DFT results

compound  symmetry  system  method  remark  result  experimental value
Ga4Al3PAs6  R3m  -  PBEsol  -  hole conductivity effective mass (directional harmonic mean) 0.154 m_0  -
C8H10N2  P21/c  at 2 GPa  TASK  -  hole conductivity effective mass (directional harmonic mean) 1.470 m_0  -
Au2InPd7Sn2  Cm  -  HSE06  -  DOS within ~0.4 eV of EF 0.315 states/eV per atom  -
Sb4Sc5Se  I4/m  at the lattice parameters of Sc5As4Se  PBEsol  -  theoretical Eg 0.00 eV  -
Al6SSe5  P3m1  +3% biaxial strain parallel to (0001), zero out-of-plane strain  r2SCAN+D3(BJ)  -  hole conductivity effective mass (directional harmonic mean) 0.567 m_0; E_strain 16.82 meV atom⁻¹; ⟨σ∥⟩ (tension positive) 3.526 GPa  -
F3K3O3Te  R3  biaxial ε∥ = -3%, (0001) plane  HSE06  -  theoretical Eg 4.78 eV  -
ordered PbSnS1.5Se0.5  R-3m  -  PET-OMAD-S (machine-learned potential)  -  volume per atom 25.4 Å3/atom  -
O3Se  Cmcm  -  r2SCAN+D3(BJ)  -  volume per atom 18.9 Å3/atom  O3Se (P-421c): volume 15.32 Å³/atom (diffraction)
BaNi3Si  P4/nmm  on the lattice of BaAu3Si  PBEsol+SOC  -  net magnetic moment μ 0.11 μB per atom  -
CBrAs  R3m  -1% biaxial strain in the (0001) plane  rVV10  -  hole conductivity effective mass (directional harmonic mean) 0.877 m_0; E_strain 0.406 meV atom⁻¹; ⟨σ∥⟩ (tension positive) -0.236 GPa  -
CaPdCuGa2  I-4m2  at 7.5 GPa  PBEsol  -  volume per atom 16.5 Å3/atom  -
FePt3  I4/mmm  -  PBEsol  doubtful  magnetocrystalline anisotropy energy (MAE, easy axis positive) -0.139 meV atom⁻¹; E_MCA/V (easy axis positive) -1.555 MJ/m³  FePt3 (chemically disordered, Fm-3m): magnetic anisotropy constant 0.006 MJ/m³ (film, uniaxial Ku, disordered by ion irradiation)
cubic BrTl  Pm-3m  -  r2SCAN  -  theoretical Eg 2.33 eV  band gap 2.68 eV
InNSc2Y  P4/mmm  -  r2SCAN  -  a-axis length 4.511 Å; unit-cell parameter c 4.748 Å; theoretical density 5.286 g/cm³; average distance from each atom to its closest neighbor 2.466 Å  -
Zr4CuIn3  P4/mmm  -  r2SCAN  -  volume per atom 20.7 Å3/atom  -
Lu2O2Sc  I4/mmm  -  PBEsol  -  elastic stiffness constant C33 82.43 GPa; elastic stiffness constant C44 18.53 GPa; isotropic Poisson ratio (VRH) 0.273; longitudinal wave velocity of the polycrystalline aggregate 3.821 km/s; vt (polycrystal) 2.134 km/s; Debye temperature from elastic constants 255.9 K  -